Calculated properties

BaGe₂Ni (Cmcm) | PBEsol | softest optical mode frequency at q = 0 (negative if unstable) 74.56 cm⁻¹
HfZrSi2 (P4/mmm), +3% uniaxial strain along [100], other dimensions held | r2SCAN | softest optical mode frequency at q = 0 (negative if unstable) 98.01 cm⁻¹
Sc4Pt3In (R-3m) | HSE06 | softest optical mode frequency at q = 0 (negative if unstable) -35.64 cm⁻¹
Cr₂FeO₈Sr (P3̄m1) | PET-OMat-S (machine-learned potential) | softest optical mode frequency at q = 0 (negative if unstable) -28.84 cm⁻¹
CdCu₂MgTe₄ (I4̄m2) | MACE-MPA-0 (machine-learned potential) | softest optical mode frequency at q = 0 (negative if unstable) -28.41 cm⁻¹
CH₃F₂NOS (P1̄) | rVV10 | softest optical mode frequency at q = 0 (negative if unstable) 37.38 cm⁻¹
SeTe₄Zn₅ (I4̄m2) | MACE-MPA-0 (machine-learned potential) | softest optical mode frequency at q = 0 (negative if unstable) 41.61 cm⁻¹
AuCl₆Cs₂Rh (Fm3̄m) | PET-OMat-S (machine-learned potential) | softest optical mode frequency at q = 0 (negative if unstable) 41.04 cm⁻¹
O₃Sn₂Te₂Zn₃ (P1) | PBEsol | softest optical mode frequency at q = 0 (negative if unstable) 46.47 cm⁻¹
HfPtGe (P63mc) | PET-MAD-S 1.6 (machine-learned potential) | softest optical mode frequency at q = 0 (negative if unstable) 74.57 cm⁻¹
Hg₄Se₄TeZn (Imm2) | SevenNet-l3i5 (machine-learned potential) | softest optical mode frequency at q = 0 (negative if unstable) 20.54 cm⁻¹
CsTlPdSe2 (Imm2) | MACE-MPA-0 (machine-learned potential) | softest optical mode frequency at q = 0 (negative if unstable) 16.69 cm⁻¹
Mn₄MoTi (F4̄3m) | MACE-MPA-0 (machine-learned potential) | softest optical mode frequency at q = 0 (negative if unstable) 76.35 cm⁻¹
HfN₂Zr₂ (Immm) | PET-OMAD-S (machine-learned potential) | softest optical mode frequency at q = 0 (negative if unstable) 134.3 cm⁻¹
W3MoCu2Al10 (P4/mmm) | PET-OMat-S (machine-learned potential) | softest optical mode frequency at q = 0 (negative if unstable) 84.53 cm⁻¹
cubic scandium(III) fluoride, ε_[110] = -2%, uniaxial | PBEsol | softest optical mode frequency at q = 0 (negative if unstable) 112.1 cm⁻¹ | one-third of the trace of the high-frequency dielectric tensor 2.256 | polarization-averaged long-wavelength refractive index 1.502; vs observed: unstrained ScF3 (Pm-3m): refractive index 1.4 (single crystal, refractometry at 589 nm)
Co₂GeSiZr (I4mm) | PET-OMat-S (machine-learned potential) | softest optical mode frequency at q = 0 (negative if unstable) 68.18 cm⁻¹
BiIPb₂ (R3̄m) | MACE-MPA-0 (machine-learned potential) | softest optical mode frequency at q = 0 (negative if unstable) 37.39 cm⁻¹
TaW4TiN6 (P-6m2) | MACE-MPA-0 (machine-learned potential) | softest optical mode frequency at q = 0 (negative if unstable) 46.77 cm⁻¹
MnOsTa₂ (P4/mmm) | PET-OMat-S (machine-learned potential) | softest optical mode frequency at q = 0 (negative if unstable) 105.8 cm⁻¹
C₆F₈O₄ (P1̄) | rVV10 | softest optical mode frequency at q = 0 (negative if unstable) 49.65 cm⁻¹
AlRh₅Zn₄ (P4/mmm) | PBEsol | softest optical mode frequency at q = 0 (negative if unstable) 72.36 cm⁻¹
Co₃FeMnNi₃ (Amm2) | PET-OMat-S (machine-learned potential) | softest optical mode frequency at q = 0 (negative if unstable) 128.0 cm⁻¹
PtU (Cmcm), (001) biaxial strain, ε = +3.6% | PBEsol (remark: doubtful: a label or description may not fit the structure that was computed) | softest optical mode frequency at q = 0 (negative if unstable) 57.24 cm⁻¹